* Hf2TaS2Se4, two-dimensional structure: PBEsol density of electronic states g(E) within roughly 0.2 eV on either side of the Fermi level 0.306 states/eV per atom
* NbMoS2Se2 in P3m1: PBE+D3(BJ) E_form -0.9 eV/atom
* Nb in Im-3m: revPBE density of electronic states g(E) within roughly 0.2 eV on either side of the Fermi level 1.571 states/eV per atom, average v_F 5.437 10⁵ m/s
* WMo2ReS8 in Cm, [010] axis strained uniaxially by -1.5%: r²SCAN+D3(BJ) longest Re bond length in the first coordination shell 2.399 Å, average Poisson strain 0.391 %
* NaYAsBr in P4/mmm, -3% biaxial strain in the (001) plane: r²SCAN (remark: doubtful) density of electronic states g(E) within roughly 0.2 eV on either side of the Fermi level 0.023 states/eV per atom
* RhP4 in Immm: LDA (remark: doubtful: it includes the strain energy of another functional's geometry) E_form 0.0 eV/atom
* Sr2TiMnO6 in P4/mmm, [110] axis strained uniaxially by +1.2%: PBEsol (remark: not the ground state) lattice parameter a 3.867 Å, c 7.615 Å, density 5.455 g/cm3, ⟨d_NN⟩ 2.060 Å, shortest Ti–X distance (X in the first shell) 1.933 Å, longest Ti bond length in the first coordination shell 1.949 Å
* Al4PAs2Sb in Pmm2: PBE atomic volume 24 A^3/atom
* Tl3AsSe2S in Cm, uniaxial [001] strain of +1.6%, laterally clamped: PBE0@PBE theoretical bandgap 2.2 eV
* IrMoO4 in Cmmm: PET-OMat-S (machine-learned potential) (remark: not the ground state) atomic volume 11 A^3/atom
* Pd3As in I-4, +1% isotropic strain within the (001) plane: PET-MAD-S 1.6 (machine-learned potential) strain-induced change in total energy 0.977 meV per atom, ⟨σ_∥⟩ (tension positive) 1.011 GPa
* BeCd3Zn2S6 in P3m1: PBEsol effective mass of electrons 0.17 m_e
* ordered Cd0.75Hg0.25S in P3m1: B3PW91 theoretical bandgap 1.7 eV
* high-temperature clinoenstatite (magnesium metasilicate) in C2/c, P = 2.5 GPa: r²SCAN ΔH relative to Cm -344.6 meV per atom
* ordered Ge0.75Si0.25 in P3m1: PBEsol (remark: without LO-TO splitting) highest phonon wavenumber at q = 0 (without LO–TO splitting) 389 1/cm
* InAlO3 in R-3c: MACE-MPA-0 (machine-learned potential) wavenumber of the lowest-lying optical phonon at the Brillouin zone centre (negative if imaginary) -147.2 1/cm
* MnFeNiO4 in Imma: PBE+U atomic volume 11 A^3/atom
* calcium magnesium nitride in P-3m1: PBEsol C13 56.03 GPa, C33 175.1 GPa, C44 92.98 GPa, polycrystalline Poisson's ratio ν (Hill average) 0.210, longitudinal acoustic velocity (polycrystalline average) 8.430 km/s, transverse elastic wave velocity in the polycrystal 5.109 km/s
* TiSiC2 in P63mc, -1.5% uniaxial strain along [0001]: PBE atomic volume 12 A^3/atom
* Na4AuVO5 in Cmcm: PBE+U E_form -1.7 eV/atom
* Ti3V2N5 in R-3m, at 20 GPa: WC theoretical bandgap 0.0 eV
* CaCuOS in Pmmm, P = 5 GPa: MACE-MPA-0 (machine-learned potential) atomic volume 16 A^3/atom
* ordered GaTe0.5Se0.5 in P3m1, P = 2 GPa: PBE+D3(BJ) theoretical minimum direct band gap 0.200 eV; vs measured: GaTe0.5Se0.5 (alloy, monoclinic, C2/m): band gap 1.8 eV (nanostructure, photoluminescence)
* PdPt3SiGe3 in Pm, +1.6% biaxial strain in the (010) plane, other dimensions held: SevenNet-l3i5 (machine-learned potential) strain-induced change in total energy 7.541 meV per atom, ⟨σ_∥⟩ (tension positive) 4.395 GPa
* HgZnSTe in P3m1: Stillinger-Weber (force field) K_0 75 GPa
* Sn2Si4As3P3, sheet: r²SCAN conduction band minimum below the vacuum level 3.9 eV
* PbSnO2Te in I4mm: SevenNet-l3i5 (machine-learned potential) atomic volume 20 A^3/atom
* YSn3 in Fm-3m: PBEsol wavenumber of the lowest-lying optical phonon at the Brillouin zone centre (negative if imaginary) 75.79 1/cm
* TaWC2 in P4/mmm, -1.5% isotropic strain within the (001) plane: PBE density of electronic states g(E) within roughly 0.2 eV on either side of the Fermi level 0.389 states/eV per atom, average v_F 8.419 10⁵ m/s
* TmMnB3C in Pbam: PBE lattice parameter a 5.614 Å, unit-cell parameter b 11.11 Å, c 3.480 Å
* SnAl3 in Cmmm: PBEsol K_0 65 GPa
* MnPtCo2 in P4mm: optB88-vdW (remark: doubtful: it includes the strain energy of another functional's geometry) E_form 0.0 eV/atom